First-principles data

| compound | space group | case | method | remark | result | experimental value |
|---|---|---|---|---|---|---|
| AgCuHgSiTe4 | I-4, tetragonal | (101) slab | r2SCAN | - | surface energy 0.3 J/m² | - |
| GdMnSi | P4/nmm, tetragonal | - | r2SCAN+rVV10 | the magnetic order is undecided | magnetic moment 2.6 μ_B/atom | saturation moment per atom 1.667 μB (magnetisation) |
| PrPdGa | Pnma, orthorhombic | - | r2SCAN | - | calculated density 8.27 g/cm^3; signed distance to the hull of all other phases (positive above) -31 meV per atom; electronic density of states at the Fermi level N(E_F) 0.57 per eV per atom | - |
| K2GeAs2 | Ibam, orthorhombic | - | HISS | - | calculated E_g (HISS) 1.81 eV; calculated HISS minimum direct gap minus fundamental gap 0.11 eV | - |
| La4O4SeS2 | Amm2 | (001) surface | r2SCAN | - | surface energy 0.9 J/m² | - |
| tricalcium aluminate | I4/mmm, tetragonal | - | Boltzmann equation in the hybrid HSE06 | - | wave-like tunneling fraction of κ_L at 300 K from the Boltzmann transport equation with HSE06 11.97 %; κ_ph anisotropy ratio (max/min, 300 K, HSE06-BTE) 1.84; HSE06 lattice thermal conductivity along the least conductive direction at 300 K 4.37 W/(m K); average phonon linewidth as a percentage of frequency at 300 K from a BTE calculation at the HSE06 level 2.91 %; average κ_L at 300 K (HSE06, BTE) 6.83 W/(m K) | - |
| CaSn4Te5 | I4/mmm | - | HSE06 | - | calculated bandgap 0.6 eV | - |
| TiNbB2 | Amm2, orthorhombic | - | r2SCAN | - | modulus of rigidity (G) 199 GPa; modulus of elasticity in tension 469 GPa | - |